Calculated properties

- perovskite KZnF3: LDA (remark: of the electrons alone, at long wavelengths) refractive index 1.57, birefringence 0.000 [experiment: refractive index = 1.53 (at 589 nm)]
- Mg3(BO3)2 (space group Pnnm), after r2SCAN+rVV10 structural relaxation: r2SCAN (remark: of the electrons alone, at long wavelengths) refractive index 1.66, birefringence 0.0190 [experiment: refractive index = 1.6537 (at 589 nm, middle principal value, 298 K)]
- BaZnP2O7 (space group P-1): r²SCAN+D3 (remark: of the electrons alone, at long wavelengths) refractive index 1.69, birefringence 0.0433
- rock-salt SrO (space group Fm-3m), using the r²SCAN-relaxed structure: r²SCAN with independent particles and r²SCAN's gap, at 589 nm refractive index 1.94, birefringence 0.000 [experiment: refractive index = 1.87 (rock-salt, at 589 nm)]
- BN (space group F-43m): PBE0 (remark: of the electrons alone, at long wavelengths) refractive index 2.09, birefringence 0.000 [experiment: refractive index = 2.117 (cubic (zincblende), at 589 nm, 300 K); BN (hexagonal layered (hBN), P63/mmc): size of the birefringence = 0.9 (single crystal, at 250 nm, optically negative, imaging spectroscopic ellipsometry)]
- cubic GeTe (space group Fm-3m): HSEsol (remark: of the electrons alone, at long wavelengths) refractive index 8.65, birefringence 0.000 [experiment: GeTe (R3m): refractive index = 6 (polycrystal, 298 K, zero-frequency limit, electronic part only)]